Sr₄GeTeBr₂ in P2/m was studied in r2SCAN+rVV10, where its average volume per atom equals 35 A^3/atom. Within DFT-r2SCAN, intermetallic YPd₂In₂ in P4/nmm is found to have an average volume per atom of 21 A^3/atom. intermetallic Zr₅Al₃ in P6₃/mcm was studied in DFT-r2SCAN, where its average volume per atom equals 21 A^3/atom. Within DFT-r2SCAN, Cu3OsCl8 in C222 is found to have an average volume per atom of 21 A^3/atom. Ba₄RhI₃ (barium rhodium iodide) in P2/c was studied in r2SCAN+rVV10, where its average volume per atom equals 42 A^3/atom. C₁₂H₈Eu₂N₄O₁₄ in C2/c was studied in r2SCAN+rVV10, where its average volume per atom equals 11 A^3/atom. Measurements on it find a volume of 11.65 Å³/atom (293 K, diffraction). Within r2SCAN+rVV10, Na₂TlPuBr₆ (sodium thallium plutonium bromide) in R3 is found to have an average volume per atom of 33 A^3/atom. Rb4MnPu3S8 in R-3m was studied in r2SCAN+rVV10, where its average volume per atom equals 27 A^3/atom. Within r2SCAN+rVV10, ordered In₀.₅Ga₂.₅As₂ in R3m is found to have an average volume per atom of 24 A^3/atom. intermetallic Sc₆Co₂Al in Immm was studied in DFT-r2SCAN, where its average volume per atom equals 20 A^3/atom. Within r2SCAN+rVV10, Rb₃Tl₃GeI₈ in R-3m is found to have an average volume per atom of 47 A^3/atom. Ac₂PuTe₃ (actinium plutonium telluride) in Immm was studied in r2SCAN+rVV10, where its average volume per atom equals 35 A^3/atom.